NdRuSi (P4/nmm): calculated and measured properties

Volume
- measured: 19.98 Å³/atom (diffraction)
- calculated, DFT (r2SCAN): 20.61 Å³/atom
- calculated, r2SCAN+rVV10: 20.33 Å³/atom
- calculated, DFT-PBE: 20.74 Å³/atom